Computed values

We ran r2SCAN meta-GGA on ZnScGaO4 (space group Imma) and found that its atomic volume is 11.1 Å^3/atom.
We ran r2SCAN+rVV10 on Rb₆TcP₄ (space group #186) and found that its atomic volume is 34.5 Å^3/atom.
When NiCoPd₂Te₆ (space group #146) is calculated with r2SCAN meta-GGA, the atomic volume is 23.3 Å^3/atom.
When Ca₆IrTe₂ (space group #189) is calculated with r2SCAN+rVV10, the atomic volume is 29.3 Å^3/atom.
When K₂BaSnSb₂ (space group #26) is calculated with r2SCAN+rVV10, the atomic volume is 37.5 Å^3/atom.
When Pb9O4Br10 (space group P4/n) is calculated with r2SCAN+rVV10, the atomic volume is 27.2 Å^3/atom.
When CuScSnTeSe₂ (space group #63) is calculated with r2SCAN meta-GGA, the atomic volume is 24.1 Å^3/atom.
When C₁₄H₁₈Br₄GeN₂ (space group #12) is calculated with r2SCAN+rVV10, the atomic volume is 11.2 Å^3/atom. Measurements on it find a volume of 11.66 Å³/atom (173 K, diffraction).
When Ca₂CuTeO₆ (space group #14) is calculated with r2SCAN+U, the atomic volume is 11.8 Å^3/atom.
We ran r2SCAN meta-GGA on Ti6RhIr5 (space group C2/m) and found that its atomic volume is 14.8 Å^3/atom.
When YNi₉Si₃ (space group #12) is calculated with r2SCAN meta-GGA, the atomic volume is 11.8 Å^3/atom.
We ran r2SCAN meta-GGA on Tl3O4 (space group Fd-3m) and found that its atomic volume is 16.1 Å^3/atom.
When K₂Ga₂As₃ (space group #14) is calculated with r2SCAN+rVV10, the atomic volume is 25.6 Å^3/atom. When it is measured, the volume is 25.95 Å³/atom (diffraction).
We ran r2SCAN meta-GGA on RuAl₈ (space group #139) and found that its atomic volume is 15.2 Å^3/atom.
When W5Si3 (space group I4/mcm) is calculated with r2SCAN meta-GGA, the atomic volume is 14.3 Å^3/atom.
We ran r2SCAN meta-GGA on FrRbSeO3 (space group P-3m1) and found that its atomic volume is 23.4 Å^3/atom.